With PBEsol, with the gap widened to HSE06's, we obtain for hexagonal BeTe (space group P6_3mc) an electronic permittivity with the gap widened to HSE06's of 6.8 and a static permittivity with the gap widened to HSE06's of 8.0.
Calculations on orthorhombic Bi24O41V2 (space group P222) with r2SCAN yield a net magnetic moment of 0.00 μB per atom.
Calculations on the tetragonal O4PbW(101) surface with r2SCAN+U yield an ionization potential of 6.24 eV.
With r2SCAN, we obtain for cubic B6Co20MoTa2 (space group Fm-3m) a formation energy of -0.19 eV per atom.
With strained cells' levels (r2SCAN, without spin-orbit coupling), we obtain for CdZnSb3As (space group P41) (temperature: 600, bands: hse06, carriers: electrons, doping: 19) an electrons' deformation potential of 1.3 eV.
In experiments on HfO2 (phase not stated), the thermal conductivity is 1.1 W/(m K) (298 K). With Boltzmann equation in the hybrid HSE06, we obtain for rutile HfO2 (temperature: 300, grain: 20) a mean lattice thermal conductivity at 300 K by the Boltzmann equation in HSE06 of 27.78 W/(m K), a lattice thermal conductivity in its worst direction at 300 K by the Boltzmann equation in HSE06 of 23.48 W/(m K), a ratio of the best direction's lattice thermal conductivity to the worst's at 300 K by the Boltzmann equation in HSE06 of 1.55, a mean width of the phonons, as a share of their frequency, at 300 K by the Boltzmann equation in HSE06 of 1.40 %, a share of the lattice thermal conductivity that is tunnelling between modes at 300 K by the Boltzmann equation in HSE06 of 1.00 % and a mean lattice thermal conductivity in HSE06 at 300 K in grains of 20 nm of 9 W/(m K).
Calculations on triclinic Ag3As4CsHg2Se10SnTe2 (space group P1) with HSE06 yield a theoretical least direct gap of 1.27 eV and a theoretical band gap with spin-orbit coupling of 1.23 eV.
Calculations on the (01-12) surface of Ca3(BO3)2 (space group R-3c) with r2SCAN yield a surface energy of 0.85 J/m².
Calculations on trigonal As2Cd2Sr (space group P-3m1) with r2SCAN+rVV10 yield a theoretical least direct gap of 0.69 eV.
Calculations on trigonal Mg8O12V3Yb (space group P-3m1) with r2SCAN+U yield a theoretical least direct gap of 0.35 eV.
Calculations on tetragonal In2MgTe4 (space group I-4) (gap: G0W0, wavelength: 248, period: 100, width: 30, height: 150) with Meep, on r2SCAN+rVV10 with the gap of G0W0@r2SCAN yield a wire-grid extinction ratio at 248 nm of 49.1 dB and a wire-grid transmittance at 248 nm of 40 %.
With r2SCAN, we obtain for the rhombohedral O8V2Zn3(12-32) surface (space group R-3m) (remark: perhaps lowered by a distortion) a surface energy of 0.83 J/m².
Calculations on tetragonal O6Pt2Ti (space group P4_2/mnm) with r2SCAN+U yield a density of 9.16 g/cm³ and an energy above competing phases of 7 meV/atom.
Experiment gives CaO3Sn (Pnma) a thermal conductivity of 0.0333 W/(cm K), or 3.33 W/(m K) (338.6 K, specimen density 5.08 g/cm3, 0.57% water absorption). Calculations on rhombohedral CaO3Sn (space group R-3) (temperature: 300) with Boltzmann equation in PET-MAD, on a structure that the potential relaxed and DFT didn't yield a share of the lattice thermal conductivity that is tunnelling between modes at 300 K by the Boltzmann equation in a learned potential of 2.82 %, a share of the heat-carrying phonons' scattering that is by four-phonon collisions at 300 K by the Boltzmann equation in a learned potential of 3.2 %, a free path beyond which half of the heat is carried at 300 K by the Boltzmann equation in a learned potential of 64.4 nm, a lattice thermal conductivity along a at 300 K by the Boltzmann equation in a learned potential of 12.78 W/(m K), a lattice thermal conductivity along b at 300 K by the Boltzmann equation in a learned potential of 12.78 W/(m K) and a lattice thermal conductivity along c at 300 K by the Boltzmann equation in a learned potential of 9.38 W/(m K).
Calculations on rhombohedral C5MoTi3V (space group R3m) with r2SCAN yield a resistivity at 300 K of a square wire 8 nm wide in r2SCAN of 64.6 μΩ cm.
With an optimally tuned hybrid (PBE-based), we obtain for tetragonal BLiSe2 (space group I-42d) a tuned share of exact exchange at short range of 34.4 % and a spread of the Wannier function that it's tuned on of 2.16 Å².
Calculations on LiNi2H4 (space group Cmcm) with r2SCAN yield a density of 4.75 g/cm³, a cohesive energy of 3.07 eV/atom and a states at Fermi level of 0.154 per eV per atom.
With vdW-DF-cx, we obtain for orthorhombic Na2PdSeTe (space group Imm2) a volume of 24.7 Å³ per atom.
With r2SCAN, harmonic, we obtain for tetragonal BLiO2 (space group I-42d) a lowest optical phonon at Γ (negative if imaginary) by r2SCAN of 307 cm⁻¹, a highest phonon at Γ without the LO shift by r2SCAN of 969 cm⁻¹, a lowest phonon among the waves that double the cell (negative if imaginary) by r2SCAN of 158 cm⁻¹, a most imaginary phonon (negative, or 0 if there is none) by r2SCAN of 0 cm⁻¹, a top of the phonon spectrum by r2SCAN of 1211 cm⁻¹ and a mean phonon frequency by r2SCAN of 613 cm⁻¹.
Calculations on the triclinic AlF12Mn2Na5(110) surface (space group P-1) with r2SCAN yield a surface energy of 0.48 J/m².
Calculations on monoclinic Cl2GaHg2S (space group C2/m) with HSEsol yield a formation energy of -0.73 eV per atom.
Calculations on the trigonal FMo2(10-11) surface (space group P-3m1) with r2SCAN (remark: perhaps lowered by a distortion) yield a surface energy of 0.59 J/m².
With r2SCAN+rVV10, we obtain for rhombohedral ordered Ge1.5Si0.5Te3 (space group R3) (temperature: 300) a lattice thermal conductivity in its best direction at 300 K by the Boltzmann equation in r2SCAN of 0.71 W/(m K), a mean lattice thermal conductivity with one isotope of each element at 300 K by the Boltzmann equation in r2SCAN of 0.60 W/(m K), a share of the heat-carrying phonons' scattering that is by four-phonon collisions at 300 K by the Boltzmann equation in r2SCAN of 20.7 %, a free path beyond which half of the heat is carried at 300 K by the Boltzmann equation in r2SCAN of 9.1 nm, a lattice thermal conductivity along a at 300 K by the Boltzmann equation in r2SCAN of 0.71 W/(m K) and a lattice thermal conductivity along b at 300 K by the Boltzmann equation in r2SCAN of 0.71 W/(m K).
Calculations on tetragonal AsSc2Se (space group P4/mmm) with r2SCAN yield a spin polarisation of the current, negative for the minority spin of 0.00 %, a lowest plasma frequency of any direction of 4.57 eV, a highest plasma frequency of any direction of 4.75 eV, a resistivity times mean free path of 15.5 10⁻¹⁶ Ω m², a resistivity times mean free path, along the best axis of 15.3 10⁻¹⁶ Ω m² and a resistivity times mean free path, along the worst axis of 15.6 10⁻¹⁶ Ω m².
When Sm2O3 (Ia-3) is measured, the Young's modulus is 183 GPa (cubic). When Sm2O3 (C2/m) is measured, the shear modulus is 54.8 GPa (polycrystal, room-temperature moduli extrapolated linearly to zero porosity). Calculations on Sm2O3 (space group Ia-3) with r2SCAN yield a shear modulus of 58 GPa and a Young's modulus of 152 GPa.
Calculations on monoclinic CrF3O3RbV (space group P2_1/m) (temperature: 300) with HSE06 (remark: without scattering by spins) yield a lattice thermal conductivity in its best direction at 300 K by the Boltzmann equation in HSE06 of 1.50 W/(m K), a mean lattice thermal conductivity with one isotope of each element at 300 K by the Boltzmann equation in HSE06 of 1.17 W/(m K), a lattice thermal conductivity along a at 300 K by the Boltzmann equation in HSE06 of 1.08 W/(m K), a lattice thermal conductivity along b at 300 K by the Boltzmann equation in HSE06 of 1.50 W/(m K) and a lattice thermal conductivity along c at 300 K by the Boltzmann equation in HSE06 of 0.92 W/(m K).
Calculations on tetragonal AlAs2Li3 (space group I-42d) with r2SCAN yield a volume of 17.7 Å³ per atom.
With r2SCAN, we obtain for orthorhombic Ge4Hf3Ni2Pd2Ti (space group Cmm2) a formation energy of -0.75 eV per atom.
Calculations on GeTa5N4 (space group P-6m2) with G0W0@r2SCAN yield a lifetime of electrons at 2 eV by G0W0 of 10.6 fs, an inelastic mean free path of electrons at 2 eV by G0W0 of 5.1 nm, an inelastic mean free path of electrons at 5 eV by G0W0 of 0.9 nm, a lifetime of holes at 2 eV by G0W0 of 11.0 fs and an inelastic mean free path of holes at 2 eV by G0W0 of 3.0 nm.
Calculations on hexagonal Al3S6Si (space group P-6) with r2SCAN yield a reflectance at 58.4 nm by TDDFT of 6.6 %, a reflectance at 30.4 nm by TDDFT of 0.18 %, a depth of absorption at 58.4 nm by TDDFT of 24.9 nm and a depth of absorption at 30.4 nm by TDDFT of 405.0 nm.
Calculations on monoclinic CdInMg5NaO8 (space group Pm) with r2SCAN yield a net magnetic moment of 0.00 μB per atom.
Calculations on hexagonal CsS8Ta6 (space group P-6) with PBEsol yield a shear modulus of 68 GPa and a Young's modulus of 172 GPa.